First-principles data

As measured, Ag3Sb (Pmm2) has a formation enthalpy of 1.13 kJ/mol (powder, EMF of galvanic cells against temperature).
Task: estimate the LDA result for Ag3Sb (Pmm2) (remark: doubtful: it includes the strain energy of another functional's geometry).
Answer: enthalpy of formation 0.1 eV atom⁻¹

Task: estimate the PBE result for ordered Hf0.2Zr0.8O2 (R-3m) (at p = 3 GPa).
Answer: directionally averaged hole effective mass (harmonic mean) 0.720 m_e

Experimentally, CdSe (P63mc) has a shear modulus of 15.29 GPa (polycrystal, 295 K, from pulse-echo speeds of sound) and a Young's modulus of 50 GPa.
Task: estimate the WC result for rock salt cadmium selenide.
Answer: ⟨vF⟩ 4.229 10⁵ m/s, shear modulus (VRH average) 32.11 GPa, isotropic Young's modulus in the Voigt–Reuss–Hill (VRH) scheme 84.84 GPa, elastic constant C11 150.0 GPa, elastic constant C12 43.43 GPa and elastic constant C44 22.59 GPa

Task: estimate the BLYP result for YSc3Al3N7 (R3m) (remark: doubtful: the gap is so narrow that the bands may be inverted).
Answer: electron band mass 0.36 m_e

Q: What does PBEsol give for Li2TaNbO6 (C2) (+3.6% uniaxial strain along [010])?
A: The theoretical E_gap is 3.7 eV.

Q: What does GFN1-xTB (tight binding) give for Ga5AlNAs5 (Pm)?
A: The bulk modulus is 61 GPa.

Task: estimate the PBEsol+D3(BJ) result for 2H-silicon carbide (biaxial ε∥ = -0.75%, (10-10) plane).
Answer: total energy per atom referenced to zero strain 2.408 meV atom⁻¹ and mean in-plane stress (negative in compression) -4.347 GPa

Task: estimate the PBEsol result for TaTiN2 (P-6) (biaxial ε∥ = +0.75%, (0001) plane).
Answer: mean atomic volume 11 Å³ per atom

Task: estimate the revPBE+D3(BJ) result for AlGa2N3 (Cm) (remark: doubtful: it includes the strain energy of another functional's geometry).
Answer: total energy with respect to the Cc-ordered phase 3.539 meV atom⁻¹

Task: estimate the revPBE result for BiP3Se2Te4 (Imm2).
Answer: mean atomic volume 28 Å³ per atom

Q: What does PBE give for wurtzite zinc oxide (remark: doubtful: it includes the strain energy of another functional's geometry)?
A: The E − EZB is -7.21 meV atom⁻¹.

Task: estimate the PBEsol result for TiNbSi4 (F222) (-2.25% biaxial strain in the (001) plane, other dimensions held).
Answer: D(E) averaged from about 0.2 eV below to about 0.2 eV above EF 0.260 states/eV per atom, total energy per atom referenced to zero strain 19.70 meV atom⁻¹ and mean in-plane stress (negative in compression) -10.23 GPa